| Crystal | Space group | System | Method | Result | expt. |
|---|---|---|---|---|---|
| AlBP<sub>2</sub> | Pmn2<sub>1</sub> | +2.25% strain along the [100] axis, no transverse cell relaxation | GLLB-SC | calculated direct band gap 1.170 eV | - |
| ordered Ca<sub>0.5</sub>Ba<sub>0.5</sub>Se | R-3m | - | MS2 | calculated direct band gap 2.741 eV | - |
| marcasite-type FeSe<sub>2</sub> | Pnnm | at 4 GPa | DFT (LDA) | calculated direct band gap 0.984 eV | - |
| BeCd<sub>3</sub>Te<sub>4</sub> | Amm2 | - | hybrid DFT (HSE06) | calculated direct band gap 1.843 eV | - |
| δ-NOTa | - | -1.5% equibiaxial strain in (001) | hybrid DFT (HSE06) | calculated direct band gap 3.128 eV | unstrained NOTa (C2/m): smallest direct gap = 2.59 eV (powder, optical) |
| GaH<sub>4</sub>InRb<sub>2</sub> | Amm2 | same cell size and shape as K<sub>2</sub>InGaH<sub>4</sub> | optB88-vdW | calculated direct band gap 1.056 eV | - |
| AlInMg<sub>3</sub>S<sub>6</sub> | R3m | - | B1WC | calculated direct band gap 1.538 eV | - |
| O<sub>6</sub>Sn<sub>2</sub>Ti | P-31m | same cell size and shape as ZrSn<sub>2</sub>O<sub>6</sub> | DD-RSH-CAM | calculated direct band gap 4.829 eV | - |
| CaMg<sub>7</sub>O<sub>8</sub> | P3m1 | - | GW (G₀W₀@HSE06) | calculated direct band gap 6.157 eV | - |
| trigonal Se | P3<sub>1</sub>21 | at 6 GPa | HSE12 | calculated direct band gap 1.055 eV | Se (P3221) at ambient pressure: smallest direct gap = 1.95 eV (at an unstated temperature) |
| B2S2O9 | C2 | - | SCAN+rVV10 | calculated direct band gap 7.973 eV | - |
| Al<sub>4</sub>N<sub>3</sub>P | Cm | - | hybrid DFT (HSE06) | calculated direct band gap 0.870 eV; hole effective mass (harmonic mean over directions) 0.352 m_e | - |
| BCT-OZn | - | +2.4% strain along the [001] axis, no transverse cell relaxation | WC | calculated direct band gap 0.717 eV | unstrained OZn (P63mc): band gap = 3.37 eV (300 K) |
| CdHg3Te4 | R3m | at 1.5 GPa | HISS | calculated direct band gap 0.643 eV | - |
| BrIPb | P2<sub>1</sub>/m | +1% equibiaxial strain in (100) | DFT (r2SCAN) | calculated direct band gap 2.834 eV | - |
| Pb<sub>3</sub>SeTe<sub>2</sub> | Immm | - | hybrid DFT (HSE06) | calculated direct band gap 0.969 eV | - |
| TaNiGa | F-43m | -1% biaxial strain in the (001) plane | hybrid DFT (HSE06) | calculated direct band gap 0.351 eV; strain energy 3.279 meV per atom; mean in-plane stress (negative in compression) -3.450 GPa | - |
| AtBe<sub>2</sub>P | I-42d | - | hybrid DFT (HSE06) | calculated direct band gap 2.137 eV | - |
| Cd<sub>3</sub>PbSe<sub>3</sub>Te | Pmm2 | -1.5% equibiaxial strain in (010) | hybrid DFT (HSE06) | calculated direct band gap 2.248 eV | - |
| CdCsNaS<sub>2</sub> | I-4m2 | - | PBEsol0 | calculated direct band gap 3.373 eV | - |
| Sn2GeSiO8 | Cmm2 | - | hybrid DFT (HSE06) | calculated direct band gap 3.501 eV | - |
| HfO<sub>6</sub>Sc<sub>2</sub>Sr | R-3 | - | GW (G₀W₀@PBEsol) | calculated direct band gap 6.186 eV | - |
| TiSiC2 | P-4m2 | +2% uniaxial strain along [001] | hybrid DFT (HSE06) | calculated direct band gap 0.929 eV | - |
| rutile GeO<sub>2</sub> | P4<sub>2</sub>/mnm | [001] axis strained uniaxially by -1% | GW (G₀W₀@HSE06) | calculated direct band gap 4.898 eV | unstrained GeO2 (rutile, P42/mnm): band gap = 4.68 eV |
| ferroelectric orthorhombic HfO<sub>2</sub> | - | [001] axis strained uniaxially by -3% | hybrid DFT (HSE06) | calculated direct band gap 6.307 eV | unstrained HfO2 (monoclinic, P21/c): smallest direct gap = 5.61 eV (powder, 300 K, diffuse reflectance) |
| chalcopyrite CdGeP2 | I-42d | -1.5% uniaxial strain along [001] | DFT (LDA) | calculated direct band gap 0.606 eV | CdGeP2 (chalcopyrite, I-42d): band gap = 1.72 eV (300 K, direct, undoped) |
| Ba<sub>2</sub>O<sub>6</sub>TiZr | Fm-3m | [111] axis strained uniaxially by +0.75% | hybrid DFT (HSE06) | calculated direct band gap 3.839 eV | - |
| Br<sub>6</sub>CdGeLi<sub>2</sub> | R3 | - | HISS | calculated direct band gap 4.038 eV | - |
| AlO<sub>2</sub>PS<sub>2</sub> | P1 | - | EV93 | calculated direct band gap 4.069 eV | - |
| CaCl<sub>6</sub>GeNa<sub>2</sub> | R3 | - | hybrid DFT (HSE06) | calculated direct band gap 5.088 eV | - |
| As<sub>4</sub>BeGe<sub>2</sub>Zn | I-4 | - | r2SCAN-L | calculated direct band gap 0.988 eV | - |
| MnAlSn | Pnma | +1.6% biaxial strain in the (001) plane, other dimensions held | hybrid DFT (HSE06) | calculated direct band gap 1.840 eV; strain energy 7.082 meV per atom; mean in-plane stress (negative in compression) 4.511 GPa | - |